Simulation summary

r²SCAN run on Y-Co-Ag compound Y6Co2Ag [Immm, #71] finished: heat of formation = -0.10 eV atom⁻¹
r²SCAN run on cubic double perovskite Rb2KBiF6 finished: volume per atom = 21.3 Å^3/atom [experiment: volume 20.56 Å³/atom (diffraction)]
r²SCAN run on Sc2NbRu3 [Cmmm] finished: Sc 3d projected DOS at the Fermi level (states/eV per Sc atom) = 0.19, Nb 4d projected DOS at the Fermi level (states/eV per Nb atom) = 0.25, Ru 4d projected DOS at the Fermi level (states/eV per Ru atom) = 0.19
r²SCAN run on Mo3Se3I [R-3, #148] finished: crystallographic density Dx = 6.63 g/cm³
r²SCAN run on Co-Ni-Rh compound Co2NiRh5 [I4/mmm, #139] finished: real dielectric function ε1(633 nm) = -22, Im(ε) at 633 nm = 33
r²SCAN run on BaN2F [Pmmn] finished: average Bader volume of Ba = 23.8 Å³, average Bader volume of N = 15.1 Å³, average Bader volume of F = 14.9 Å³
r2SCAN+rVV10 run on PbGe2Cl6 [C2/c] finished: volume per atom = 27.2 Å^3/atom
r²SCAN run on Sn2Ge2O7 [P-1, #2] finished: per-atom electron population of the occupied Ge(4p) states = 1.0, VBM-referenced center of mass of the occupied Ge 4p partial DOS = -5.52 eV, per-atom electron population of the occupied O(2p) states = 5.0, VBM-referenced center of mass of the occupied O 2p partial DOS = -3.94 eV
r2SCAN+rVV10 run on C15H14N2O5W [P21, #4] finished: average Bader volume of N = 11.7 Å³, average Bader volume of H = 6.8 Å³, average Bader volume of W = 13.3 Å³, average Bader volume of C = 10.1 Å³, average Bader volume of O = 19.8 Å³
r²SCAN run on Ho-Au compound HoAu [Pm-3m, #221] finished: DOS at EF = 0.46 per eV per atom
r²SCAN run on Pd-Pt-Cu compound Pd2Pt4Cu [C2/m, #12] finished: K0 = 230 GPa
r²SCAN run on rubidium cadmium tin oxide Rb2CdSnO4 [I-4, #82] finished: ΔE(VB1–VB2) = 0.27 eV
r²SCAN run on HfPd12Sn3 [P4/mmm] finished: real dielectric function ε1(633 nm) = -5.4, Im(ε) at 633 nm = 34
r²SCAN run on La2ZnSn2 [C2/m] finished: interband imaginary permittivity ε″ at 3 eV = 15, interband imaginary permittivity ε″ at 5 eV = 9.6
r²SCAN run on Ca-La compound Ca2La [Cmcm, #63] finished: DOS at EF = 0.78 per eV per atom
r²SCAN run on CsCl-type GdAl [Pm-3m, #221] finished: calculated VBM–CBM gap = 0.00 eV